Calculated properties

crystal & symmetry & case & method & remark & electron affinity [eV] & experiment \\
\hline
MoSeTe & Pmn21 & sheet, 2 layers & HSEsol & doubtful & 5.00 & - \\
WSSe & P-3m1 & 2D sheet, 1 layer & r²SCAN+D3(BJ) & doubtful & 4.12 & - \\
(001) rock-salt lithium chloride surface & Fm-3m & 15.4 Å film & DFT-LDA & - & 1.56 & - \\
magnesium metatitanate & - & slab model of the (0001) surface, about 9 Å thick, with Ge for the outermost Mg & r²SCAN+rVV10 & - & 3.78 & - \\
(110) indium(III) antimonide-I surface & - & 11.7 Å film & BLYP & - & 3.87 & electron affinity 4.59 eV (single crystal, (110) face, photoelectric threshold minus gap) \\
β-GaAlO3 & C2/m & (100) surface, 17.9 Å film & DFT-LDA & - & 4.43 & - \\
(100) ordered AgI0.5Br0.5 surface & P4/nmm & 4.3 Å film & HSE06@PBE & - & 3.41 & - \\
Al2NP & P3m1 & (11-20) surface, 3.5 Å film & DFT (PBEsol) & - & 3.16 & - \\
ordered GaTe0.25Se0.25S0.5 & - & 2D sheet & DFT (PBE) & doubtful & 3.94 & - \\
(11-20) ordered Cd0.5Zn0.5S surface & R3m & 6.0 Å film & PBE0@PBE & - & 3.36 & - \\
(11-20) Al2AsBi surface & R3m & 8.4 Å film & DFT-LDA & - & 4.26 & - \\
Cs2Au2Br3Cl3 & Fmm2 & (110) surface, 12.0 Å film & vdW-DF2 & doubtful: the k-mesh, or the interpolation on it, may be too coarse & 5.75 & - \\
(100) ordered Mg0.2Cd0.6Hg0.2Te surface & Imm2 & 7.0 Å film & DFT (PBE) & - & 3.94 & - \\
SrTiNi2Sb2 & R3m & (11-20) surface, 4.3 Å film & DFT (PBE) & - & 3.26 & - \\
(100) barium zinc oxysulfide surface & Cmcm & 5.9 Å film & optB88-vdW & - & 2.11 & - \\
orthorhombic germanium monoselenide & - & 2D sheet, 1 layer & r2SCAN meta-GGA & - & 3.32 & GeSe (Pnma): electron affinity 4.27 eV (ionisation energy less the band gap) \\
aluminium oxide & - & slab model of the (100) surface, about 12 Å thick, with Ga for the outermost Al & DFT (PBE) & - & 3.58 & - \\
GaS & R-3m & sheet, 1 layer & DFT-LDA & - & 4.14 & - \\
PbBr2 & Cmce & sheet, 1 layer & DFT-LDA & - & 4.29 & - \\
HfTiO4 & P2/c & (001) surface, 10.2 Å film & DFT (PBE) & - & 3.95 & - \\
antimony tritelluride & R-3m & 2D sheet, 3 layers & r²SCAN+D3(BJ) & - & 4.24 & - \\
(10-10) CdZn2Se3 surface & P63mc & 3.5 Å film & DFT (PBE) & - & 3.28 & - \\
(110) rutile-type silicon dioxide surface & - & 8.8 Å film & DFT (PBE) & - & 4.00 & SiO2 (amorphous): electron affinity 0.9 eV (300 K, approximate) \\
InGaSe2 & Cm & sheet, 2 layers & PBE+D3 & doubtful & 4.38 & - \\
Al2CTe & R3m & (11-20) surface, 3.6 Å film & HSE06 hybrid DFT & - & 3.25 & - \\
SnSb2Te4 & R-3m & 2D sheet, 2 layers & DFT-LDA & - & 4.51 & - \\
ScAlN2 & P4/mmm & (110) surface, 4.3 Å film & DFT-LDA & - & 2.74 & - \\
ordered W0.5Mo0.5O2 & Cm & 2D sheet, 1 layer & DFT-LDA & - & 5.77 & - \\
ordered Sn0.5Ge0.5Se2 & - & 2D sheet & PW91 & - & 5.62 & - \\
calcium dichloride & - & slab model of the (001) surface, about 10 Å thick & DFT (PBEsol) & - & 1.72 & - \\
GaAl2P3 & Imm2 & (010) surface, 11.6 Å film & HSE06@PBE & - & 4.06 & - \\
(11-20) wurtzite aluminium nitride surface & P63mc & 7.8 Å film & r2SCAN meta-GGA & - & 2.68 & AlN (wurtzite, P63mc): electron affinity 1.9 eV (298 K) \\